DFT results

Task: estimate the r2SCAN result for Ti₂TaMo₂S₂ (I4/mmm).
Answer: magnetization M 0.00 μB/atom

Q: What does HSE06 give for potassium niobium oxide (R3̄)?
A: The calculated Eg is 5.40 eV.

Task: estimate the r2SCAN result for AuCu3-type ScIn₃.
Answer: electrical resistivity of a square nanowire 8 nm wide at 300 K (r2SCAN) 30.8 μΩ cm

Q: What does r2SCAN give for NbVO₅ (P4/n)?
A: The magnetization M is 0.00 μB/atom.

Q: What does HSE06 give for K₂BrClF₂ (Cm)?
A: The calculated Eg is 4.33 eV.

Q: What does r2SCAN give for KCu4Se4 (P-3m1)?
A: The theoretical density is 5.41 g/cc, the ΔE vs. competing phases is 33 meV per atom, the cohesive energy is 3.36 eV atom⁻¹ and the density of states at the Fermi energy is 0.28 per eV per atom.

Task: estimate the a learned potential, on a structure that the potential relaxed and DFT didn't result for Na₃Cu₄S₄ (P6₃/mmc).
Answer: volume after relaxation with a machine-learning interatomic potential instead of DFT 18.89 Å³/atom, energy of formation ΔEf from a machine-learned interatomic potential at the geometry optimized with that potential rather than DFT -0.675 eV atom⁻¹ and MLIP energy above competing phases (MLIP-relaxed structure, no DFT relaxation) 63 meV per atom
Experimentally, Na3Cu4S4 (Pbam) has a volume of 17.96 Å³/atom (diffraction).

Task: estimate the r2SCAN result for La₄O₅Br₂ (P4̄m2).
Answer: calculated Eg 3.35 eV